Simulation summary

Compound	Symmetry	System	Functional	Remark	Result	experiment
Ge₂Sc₂SeTe₄	Cm	(010)-oriented surface, 5.8-Å-thick slab	PBEsol	-	CBM depth below vacuum 3.80 eV	-
ordered Rb₀.₅Na₀.₅LiO	Pmn2₁	-	SevenNet-0 (machine-learned potential)	doubtful: the cell and its end members may not have kept one structure	ΔE_mix vs. Pnma RbLiO and Pnma NaLiO 34.00 meV/atom	-
CdPbSSe	R3m	-	PBEsol	-	mean atomic volume 23.9 Å³/atom	-
1T-titanium diselenide	-	neutral Se self-interstitial, supercell size: 27 atoms, chemical potential limit: Ti-rich	PET-OMat-S (machine-learned potential)	doubtful: it includes the strain energy of another functional's geometry	formation enthalpy 4.64 eV	-
ordered Hf₀.₅Ti₀.₅Si	P2₁/m	(010)-oriented surface, 3.7-Å-thick slab	PET-MAD-S 1.6 (machine-learned potential)	-	γ_surf 1.96 J m-2	-
germanium monosulfide (GeS)	R3m	neutral vacancy on the Ge sublattice, supercell size: 32 atoms, chemical potential limit: Ge-rich	WC	doubtful	formation enthalpy 1.01 eV	-
Hf₄Zr₆AlVN₁₂	C2	-	PBEsol	doubtful	total magnetic moment per atom 0.05 Bohr magnetons per atom	-
CdZnSe2	P3m1	-	HSE06@PBE	-	calculated smallest direct gap 1.621 eV	CdZnSe2 (alloy, F-43m): band gap = 2.1 eV (experimental value quoted from Adachi's 2009 compilation)
rhombohedral LaAlO3	R-3c	(11-20) surface, 5.4 Å film	PBEsol	-	E_vac − E_VBM 5.87 eV	-
ordered PbS₀.₅Se₀.₅	-	freestanding sheet	r2SCAN	doubtful	E_vac − E_VBM 4.50 eV	-
Ni7Ag	Fm-3m	-	EAM (force field)	-	VRH shear modulus G 63.90 GPa; polycrystalline Young's modulus (Hill) 166.9 GPa; stiffness matrix element C11 192.2 GPa; stiffness matrix element C12 119.1 GPa; stiffness matrix element C44 92.87 GPa; Poisson's ratio from the Hill-averaged bulk and shear moduli 0.306	-
ordered Si₀.₅Ge₀.₂₅Sn₀.₂₅	R3m	(112̄0)-oriented surface, film thickness: 4.1 Å, termination: H	LDA	-	calculated band gap 1.92 eV	-
rock-salt tantalum monocarbide	-	neutral vacancy on the C sublattice, cell size N_atoms = 32	PBE	-	average outward movement of the atoms coordinating the defect site 0.040 Å; maximum change in position of a host atom 0.040 Å	-
MgGe₃O₄	Amm2	-	r2SCAN	-	CBM effective mass 0.43 m₀	-
Cs2GeF6	Fm-3m	(110) surface, 13.0 Å film	PET-MAD-S 1.6 (machine-learned potential)	-	γ_surf 0.19 J m-2	-
Ge2As2Te5	P-3m1	Si substituting for As, 25% Si	rev-vdW-DF2	-	unit-cell edge length a 4.116 Å; lattice constant c 16.67 Å; average of the 6 shortest interatomic distances from the doping site 2.908 Å; atomic volume change ΔΩ/Ω0 -1.637 %	-